First-principles data

Compound & Space group & Case & Method & Remark & Result & experiment \\
\hline
PdPb2 & I4/mcm & Pt substituting for Pd, 25% Pt & PBEsol & - & D(E) averaged from about 0.4 eV below to about 0.4 eV above E$_{F}$ 0.459 states/eV per atom & - \\
Y$_{2}$Sc$_{3}$In$_{3}$N$_{8}$ (yttrium scandium indium nitride) & Cmm2 & - & LDA & - & electron band mass 0.25 m_e & - \\
HfZr2TiO8 & Cmm2 & - & rSCAN & doubtful: it includes the strain energy of another functional's geometry & enthalpy of formation -3.7 eV atom⁻¹ & - \\
N$_{3}$NaSi$_{2}$ & Cmc2$_{1}$ & (110) surface, 14.3 Å film & HSE06@PBE & - & computed smallest direct gap 4.500 eV & - \\
MoReS$_{4}$ (molybdenum rhenium sulfide) & C2/m & two-dimensional (2D) nanosheet, 2 layers & r2SCAN+rVV10 & - & work function φ 4.5 eV & - \\
CuPt-ordered AlInP$_{2}$ & - & (11$\bar{2}$0) surface, 4.0 Å film & PBEsol & doubtful: it includes the strain energy of another functional's geometry & surface energy per unit area 0.7 J m-2 & - \\
TiSn2S3Se3 & P3m1 & Sb substituting for Sn (site 2 of 2), 1 in 8 & PBE+D3(BJ) & - & cell length a 3.666 Å; c 17.60 Å; average distance from the dopant site to its 6 nearest neighbors 2.674 Å; ΔV$_{atom}$/V$_{atom}$ 0.057 % & - \\
TiMoSi$_{2}$ (titanium molybdenum silicide) & - & (100) slab, about 8 Å thick (on the ordered crystal's own axes), with Hf for the outermost Ti & rev-vdW-DF2 & - & work function φ 4.2 eV & - \\
Ga$_{2}$STe & P$\bar{6}$m2 & - & r2SCAN+D3(BJ) & - & computed band-gap energy 0.3 eV & - \\
LiGaSe$_{2}$ (lithium gallium selenide) & I$\bar{4}$2d & - & PBEsol & - & computed band-gap energy 2.1 eV & band gap = 3.4 eV (powder, optical band gap) \\
Pb2Sn4S3Se3 & Pm & P substituting for Se (site 1 of 3), 1 in 6 & PET-OMAD-S (machine-learned potential) & - & substitutional energy 1.0 eV & - \\
SnGe2SiO8 & Pm & - & r2SCAN & - & computed band-gap energy 2.6 eV & - \\
GaN (gallium nitride) & - & (110) slab, about 8 Å thick, with B for the outermost Ga & WC & - & E$_{vac}$ − E$_{VBM}$ 6.1 eV & - \\
MoB4 & Immm & (110) surface, 7.6 Å film & revPBE & - & D(E) averaged from about 0.2 eV below to about 0.2 eV above E$_{F}$ 0.261 states/eV per atom & - \\
cubic BAs & F-43m & - & r2SCAN & - & Voigt–Reuss–Hill shear modulus 136.8 GPa; Young's modulus E in the Hill approximation 310.8 GPa; single-crystal elastic constant C11 290.2 GPa; single-crystal elastic constant C12 68.08 GPa; single-crystal elastic constant C44 157.3 GPa; Poisson's ratio (Voigt–Reuss–Hill average) 0.136 & shear modulus = 128 GPa (zinc blende, single crystal, from measured elastic constants), Young's modulus = 388 GPa (cubic, single crystal), C11 = 285 GPa (zinc blende, single crystal, surface acoustic waves and picosecond ultrasonics), C12 = 79.5 GPa (zinc blende, single crystal, from C11 and literature bulk modulus), C44 = 173 GPa (single crystal, 295 K, picosecond interferometry), Poisson's ratio = 0.22 (cubic) \\
B$_{2}$NP & R3m & (11$\bar{2}$0) surface, 5.8 Å film & PBEsol & doubtful: it includes the strain energy of another functional's geometry & surface energy per unit area 0.2 J m-2 & - \\